Computed values

Within DFT-HSE06, BaSrInSbO6 in R3, #146 is found to have a calculated minimum direct band gap of 3.27 eV, a density of 6.72 g/cm^3 and a formation energy ΔE_cp relative to the most competing phases of 15 meV per atom.
Within r²SCAN+U, V2W2O11 in P2_1/c, #14 is found to have a bulk modulus B_0 of 51 GPa.
Within Boltzmann equation in PET-OMat, on a structure that the potential relaxed and DFT didn't, with Lu's mass set to 64, Lu2Cu2O5 in Pna2_1, #33 (temperature: 300, mass of: Lu, mass: 64.0) is found to have an orientationally averaged κ_ph at T = 300 K from the BTE with a machine-learned force field and an artificial mass for one element of 7.85 W/m·K, a directionally averaged lattice thermal conductivity of the isotopically pure crystal at 300 K from the Boltzmann transport equation using a machine-learned interatomic potential, with a modified mass for one element of 7.90 W/m·K, a phonon ⟨Γ/ω⟩ at 300 K (MLIP, BTE, modified mass for one element) of 1.75 %, a wave-like tunneling fraction of κ_L at 300 K from the Boltzmann transport equation with a machine learning potential and one element's atomic mass altered of 6.70 %, a MLP-BTE ratio of four-phonon to total scattering for heat-conducting modes at T = 300 K, with the mass of one atomic species altered of 4.9 % and a phonon mean free path at 50% cumulative lattice thermal conductivity at 300 K (BTE, machine-learning potential, one element's mass changed) of 66.4 nm.
Within DFT-HSE06, AsP in P3m1, #156 is found to have a calculated band gap of 0.29 eV. In experiments on AsP (alloy, Cmce), the band gap is 0.23 eV (FTIR absorption).
Co2Pt in Cmcm, #63 was studied in phonons alone in PBEsol, with the spins held in order, at 300 K, where its ρ_ph(300 K) equals 4.05 μΩ cm and its mean free path of conduction electrons at 300 K limited by lattice vibrations alone equals 47.2 nm.
Within r²SCAN's bands fitted to HSE06's (with spin-orbit coupling), CuScTe2 in P3m1, #156 (temperature: 900, bands: hse06, carriers: electrons, doping: 19) is found to have a band gap used in the calculation (HSE06 with spin-orbit coupling) of 0.72 eV.
Na7Cr4O8 in P-3m1, #164 (wavelength: 633, thickness: 10) was studied in r²SCAN, for the best-conducting or the mean polarisation, where its E_pl of the lowest plasmon mode (best-conducting or average polarization) equals 2.07 eV and its photon energy at which the interband ε_2 reaches 1 for the best-conducting or the mean polarization equals 0.63 eV.
the ZnInAlGeSb4 (103) surface in I-4, #82 was studied in DFT-r2SCAN, where its surface formation energy equals 0.61 J/m2.